Calculated properties

[DFT (r2SCAN)] CaRh2B2 [Fddd, no. 70]: net moment = 0.00 μB per atom
[DFT (PBE)] cobalt(IV) oxide (CoO2) [P-3m1, no. 164]: net moment = 0.00 μB per atom
[HSE (33% exact exchange) defect energies in mass action] lithium-doped ZnTe with a dopant concentration of 10^16.3 cm⁻³, annealed at 450 °C after growth at 1000 °C, an anion share of 0.7 and a hydrogen partial pressure of 10^0 bar: log10 of the holes per cm³ = 17.61, log10 of the compensating charge per cm³ = 13.74
[DFT (r2SCAN)] B2 ScAu: net moment = 0.00 μB per atom
[hybrid DFT (HSE06)] BaGa2O4 [P21]: calculated least direct gap = 4.95 eV
[DFT (r2SCAN)] Zr2Pt2GaSb [Pmc21]: calculated band gap = 0.00 eV
[VASP (PBEsol with hybrid band edges)] phosphorus-doped GaSe with a dopant concentration of 10^18 cm⁻³, annealed at 500 °C after growth at 850 °C, an anion share of 1 and a hydrogen partial pressure of 10^−2 bar: log10 of the holes per cm³ = 15.27, log10 of the compensating charge per cm³ = 17.24, supersaturation = 0.0538 eV
[G₀W₀@r2SCAN] TlBiO2(NO3)2 [I212121, no. 24]: calculated band gap by G0W0 = 3.07 eV
[hybrid DFT (HSE06)] CuI [P42/mnm]: calculated least direct gap = 2.51 eV [lab value: CuI (F-43m): band gap = 3.12 eV]
[our DFT code (PBEsol)] Si: silicon with 1 As and 1 Sb added, and 3 Si removed, in charge state −1, structure a7e9be: energy from the start = -0.48 eV
[DFT (r2SCAN)] Li2Pt [P6/mmm, no. 191], (21-30) slab: work function = 3.18 eV
[r2SCAN+rVV10] Re3Se4Br [P21/c, no. 14]: net moment = 0.00 μB per atom